Computed values

ZrNbC2 in R-3m, No. 166
functional: r2SCAN-L
cell volume per atom: 12.1 Å³/atom

SrLa2PbO6 in R-3, No. 148
functional: r2SCAN+rVV10
formation energy: -2.79 eV per atom

germanium carbide in P-6m2, No. 187, -1% (0001) biaxial strain
functional: PBEsol
cell volume per atom: 11.9 Å³/atom

ZrRu2Sb in P4/mmm, No. 123
functional: WC
remark: doubtful: it includes the strain energy of another functional's geometry
formation energy: -0.44 eV per atom

Ba2VO4 in I4/mmm, +3% biaxial strain in the (100) plane
functional: optB86b-vdW+U
total magnetic moment per atom: 0.14 μB/atom

Ti2PtCuAl4 in Amm2, No. 38
functional: PBEsol
room-temperature resistivity: 72.9 micro-ohm cm

quaternary Heusler CrFeCoGa in F-43m, No. 216
functional: PET-OMat-S (machine-learned potential)
remark: without LO-TO splitting
highest-frequency Γ mode without LO–TO splitting: 255 cm^-1

TaAs2 in P6422
functional: PET-OMat-S (machine-learned potential)
remark: without LO-TO splitting
highest-frequency Γ mode without LO–TO splitting: 207 cm^-1
measured: TaAs2 (C2/m): highest zone-centre phonon 286 cm⁻¹ (by Raman scattering, on a single crystal)